First-principles data

r²SCAN gives monoclinic ZrSc$_2$Y$_2$P$_3$ (P2$_1$/m, #11) (remark: the magnetic order is undecided) a site magnetic moment (max.) of 0.11 μB, a magnetization of 0.03 T, a magnitude of the spin polarisation P at the Fermi energy of 0.00 % and an energy change from FM to the most stable non-FM ordering of 3 meV per magnetic atom.

r²SCAN gives orthorhombic Bi$_{12}$Mn$_6$Mg$_6$BaCs$_5$ (Pmm2, #25) a magnetic moment of 0.00 μB per atom.

r2SCAN+rVV10 gives orthorhombic Ag$_2$Ge$_2$RuS$_5$ (Amm2, #38) a volume per atom of 19.4 A^3/atom.

r2SCAN+rVV10 predicts that monoclinic TiMg$_3$ScSb$_4$ (C2, #5) has a formation energy of -0.58 eV atom⁻¹.

r2SCAN+rVV10 predicts that rhombohedral GaInSeS (R3m, #160) has a shear modulus of elasticity of 19 GPa and a Young modulus of 48 GPa.

r²SCAN predicts that monoclinic MoNaSi$_2$O$_6$ (C2/c, #15) has a formation energy of -2.59 eV atom⁻¹.

r2SCAN+U predicts that FeO2 (Ima2) has a volume per atom of 18.8 A^3/atom. In experiments on FeO2 (P1), the volume is 14.21 Å³/atom (diffraction).

r²SCAN gives rhombohedral potassium hexafluorophosphate (KPF$_6$) (R$\bar{3}$, #148) a volume per atom of 12.9 A^3/atom. Experiment gives KPF6 (Pa-3) a volume of 14.32 Å³/atom (diffraction).

r2SCAN+U gives NaBaTi5OsO14 (R3m) a formation energy of -2.86 eV atom⁻¹.

r²SCAN gives the (100) surface of SrMo8O12 (P4/mnc) a vacuum work function of 4.93 eV.

r2SCAN+rVV10 gives monoclinic NbTaSb$_2$ (C2/m, #12) a volumetric mass density of 10.07 g/cm³, a decomposition energy ΔE$_d$ (compound minus competing phases) of 48 meV/atom, a cohesive energy of 5.43 eV atom⁻¹ and a DOS at the Fermi level of 0.39 per eV per atom.

r²SCAN gives a (3 1 1)-oriented cubic RuCo$_2$Mg$_3$ surface (Fd$\bar{3}$m, #227) a γ$_{surf}$ of 1.48 J/m2.